Crystal & Symmetry & System & Functional & Remark & Result & experiment \\
\hline
Hf3Ti2Zr2Si5 & No. 5 & - & PET-MAD-S 1.6 (machine-learned potential) & - & volume 18 Å³/atom & - \\
TiMoC & P3m1 & - & DFT-PBEsol & - & formation energy -0.5 eV/atom & - \\
D03 GaFe3 & - & - & TPSS & - & density of states within about 0.2 eV of the Fermi level 0.888 states/eV per atom; mean Fermi velocity 2.636 10⁵ m/s; spin polarisation near the Fermi level -44.42 %; largest spin moment on one atom 2.356 μB & ordered moment = 1.5 μB (for Fe, 298 K, site A) \\
stannite CZTSe & - & - & DFT-PBEsol & - & lattice constant a 5.665 Å; lattice constant c 11.33 Å; density 5.727 g/cm³; mean distance to the nearest neighbour 2.422 Å; shortest distance from Zn to its first shell of neighbours 2.459 Å; longest distance from Zn to its first shell of neighbours 2.459 Å & a = 5.681, c = 11.34 Å (stannite, 300 K), density = 5.67 g/cm³ (stannite, 298 K) \\
PZT 50/50 (Pb2ZrTiO6) & No. 99 & - & DFT-HSE06 & - & theoretical band gap 3.8 eV & - \\
In2PAs & P-4m2 & - & revPBE & - & lowest optical phonon at the zone centre (negative if imaginary) 59.05 cm⁻¹ & - \\
Ca2Ag3Ga3 & Pm & +3% biaxial strain in the (010) plane, other dimensions held & DFT-PBE & - & density of states within about 0.2 eV of the Fermi level 0.491 states/eV per atom; energy relative to the unstrained cell 12.02 meV/atom; mean in-plane stress, positive in tension 2.963 GPa & - \\
hexagonal yttrium oxide & No. 164 & under biaxial strain of +3% in the (11-20) plane & PBE0@PBE & - & theoretical band gap 6.7 eV & unstrained Y2O3 (cubic, Ia-3): band gap = 5.6 eV \\
AuSn3 & Pm-3m & - & DFT-PBE & - & bulk modulus 59 GPa & - \\
vanadium dioxide (VO2) & - & two-dimensional (2D) nanosheet & DFT-PBE & - & density of states within about 0.2 eV of the Fermi level 0.468 states/eV per atom; spin polarisation near the Fermi level -68.23 %; largest spin moment on one atom 0.482 μB & - \\
TaPbS2 & P63/mmc & -1.6% biaxial strain in the (0001) plane & SCAN & doubtful & density of states within about 0.2 eV of the Fermi level 0.357 states/eV per atom & - \\
AlZnScO4 & No. 160 & under biaxial strain of -1% in the (0001) plane & DFT-PBEsol & without LO-TO splitting & highest zone-center phonon 690 cm-1 & - \\
ordered In0.5Ga1.5O3 & No. 146 & under biaxial strain of -1.2% in the (0001) plane & PET-OMat-S (machine-learned potential) & - & volume 11 Å³/atom & - \\
NbMo & R-3m & - & DFT-PBEsol & - & formation energy 0.3 eV/atom & - \\
delafossite CuAlO2 & R-3m & - & PBE+D3(BJ) & doubtful & hole mass (harmonic mean over directions) 2.043 m_e & hole mass = 0.6 m_e (delafossite 3R, single crystal, in the basal plane, 300 K, ARPES) \\
strontium hydride chloride (SrHCl) & No. 194 & - & HSE03 & - & theoretical smallest direct gap 4.558 eV & - \\
α-manganese arsenide & No. 194 & - & PET-OMat-S (machine-learned potential) & - & volume 16 Å³/atom & MnAs (Pnma): volume = 16.73 Å³/atom (diffraction) \\
sodium perrhenate (NaReO4) & No. 88 & under biaxial strain of +2.4% in the (001) plane & r2SCAN+rVV10 & - & theoretical band gap 3.9 eV & - \\
Suzuki-type MnNa6Cl8 & - & uniaxial strain ε = +1.5% along [110] & DFT-PBEsol & - & magnetic moment 0.3 μB/atom & - \\
IrRu & No. 221 & - & DFT-r2SCAN & - & density of states within about 0.2 eV of the Fermi level 1.146 states/eV per atom; mean Fermi velocity 5.642 10⁵ m/s; spin polarisation near the Fermi level -24.80 %; largest spin moment on one atom 1.413 μB & - \\
Cr7Mo6 & No. 166 & - & MACE-MPA-0 (machine-learned potential) & - & shear modulus (Hill average) 70.00 GPa; Young's modulus (Hill average) 187.4 GPa; elastic constant C11 286.4 GPa; elastic constant C12 145.6 GPa; elastic constant C13 139.1 GPa; elastic constant C33 321.3 GPa & - \\
CuAgLi4As2 & No. 160 & - & PBE+D3(BJ) & doubtful: it includes the strain energy of another functional's geometry & formation energy -0.5 eV/atom & - \\
Al2GaInN4 & No. 156 & - & DFT-r2SCAN & - & theoretical smallest direct gap 1.560 eV & - \\
Te & C2/m & at 0.5 GPa & DFT-PBEsol & - & volume 31 Å³/atom & Te (P3221) at ambient pressure: volume = 33.77 Å³/atom (diffraction) \\
ordered Sn0.5Si0.5O2 & No. 109 & - & DFT (LDA) & - & volume 10 Å³/atom & - \\
VMnSi2 & No. 4 & - & DFT-PBE & - & magnetic moment 0.2 μB/atom & - \\
silica (SiO2) & No. 33 & - & DFT-PBEsol & - & electron effective mass 0.54 m_e & SiO2 (amorphous): electron mass = 0.5 m_e (film, tunnelling effective mass, thermally grown thin oxide, Fowler-Nordheim tunnelling) \\
GeHf2O6 & No. 21 & - & DFT-r2SCAN & - & electron effective mass 0.60 m_e & - \\
AsGa3N4 & No. 156 & - & GFN1-xTB (tight binding) & - & volume 13 Å³/atom & - \\
Al3Ga2ScN6 & No. 156 & - & DFT-PBEsol & - & electron effective mass 1.03 m_e & - \\
Pt2TaTiSi4 & No. 10 & - & DFT-PBEsol & - & theoretical band gap 0.0 eV & - \\
Cu2LiKTe2 & No. 164 & - & DFT (LDA) & - & theoretical smallest direct gap 0.639 eV & - \\